Calculated properties

Formula	Space group	Case	Theory	Remark	Result	expt.
N3Sc2Y	P-3m1	-	LDA	doubtful	C44 159.8 GPa; polycrystalline Poisson's ratio ν (Hill average) 0.202; polycrystalline P-wave velocity 8.996 km/s; isotropic aggregate VS 5.497 km/s; Debye temperature ΘD from the average sound velocity 791.2 K	-
simple cubic As	-	-	RPBE	-	cell volume per atom 20.8 Å³ per atom	As (R-3m): volume 21.33 Å³/atom (78 K, diffraction)
O3VY	Imma	-	PBEsol	-	net magnetic moment μ 0.40 μB/atom	-
HgZnS2	P3m1	-	PET-OMat-S+D3(BJ) (machine-learned potential)	-	isotropic shear modulus μ (Hill approximation) 21.10 GPa; Young's modulus (Voigt–Reuss–Hill average) 56.92 GPa; C11 84.22 GPa; C12 46.95 GPa; C13 46.83 GPa; C33 124.3 GPa	-
InN5Sc4	R-3m	-0.75% biaxial strain in the (10-10) plane	PBE	-	cell volume per atom 11.7 Å³ per atom	-
wurtzite GaP	P63mc	+1.5% uniaxial strain along [1-100]	PBEsol	-	cell volume per atom 20.2 Å³ per atom	unstrained GaP (F-43m): volume 20.24 Å³/atom (diffraction)
NbTiN2	P4/mmm	on the lattice of HfTiN2	r²SCAN	-	incompressibility 273 GPa	-
hexagonal La2O2S	-	+6.75% shear strain between [11-20] and [1-100]	GW (G0W0@PBE)	-	computed band gap 4.40 eV	-
rock-salt YBi	Fm-3m	-	LDA	-	DOS within ~0.2 eV of EF 0.152 states/eV per atom; mean carrier speed at the Fermi energy 7.549 10⁵ m/s	-
Mo3O12W	Pm	-1% biaxial strain in the (001) plane	rev-vdW-DF2	-	first-shell Mo bond distance (max.) 2.092 Å; lattice strain Δd/d0 of the (001) planes 1.733 %	-
BrGaS	Pmmn	-3.6% uniaxial strain along [010], other dimensions held	PBE+D3(BJ)	-	⟨dNN⟩ 2.467 Å; minimum first-shell coordination distance d_min of S 2.428 Å; first-shell S bond distance (max.) 2.453 Å	-
Cd7S3Se2Te2	Imm2	-	PBE	-	reciprocal of the direction-averaged inverse hole effective mass 0.158 m0	-
diamond-cubic Si	-	at 8 GPa	PBE	-	isotropic shear modulus μ (Hill approximation) 66.62 GPa; Young's modulus (Voigt–Reuss–Hill average) 168.5 GPa; C11 185.4 GPa; C12 86.47 GPa; C44 81.34 GPa	Si (Fd-3m) at ambient pressure: shear modulus 63.7 GPa (300 K, sqrt(C44(C11-C12)/2) from single-crystal constants), Young's modulus 165 GPa, C11 165.7 GPa (single crystal, 298 K, adiabatic), C12 63.94 GPa (300 K), C44 79.6 GPa (single crystal, 298 K, adiabatic)
CdZnSnGeO6	R3	-	SevenNet-l3i5 (machine-learned potential)	-	cell volume per atom 11.9 Å³ per atom	-
C4Si3Ti	P3m1	-	PBE	-	CBM effective mass 0.99 m0	-
BiTaF8	Cmmm	at 1.5 GPa	PBE0@PBE	-	computed smallest direct gap 5.741 eV	-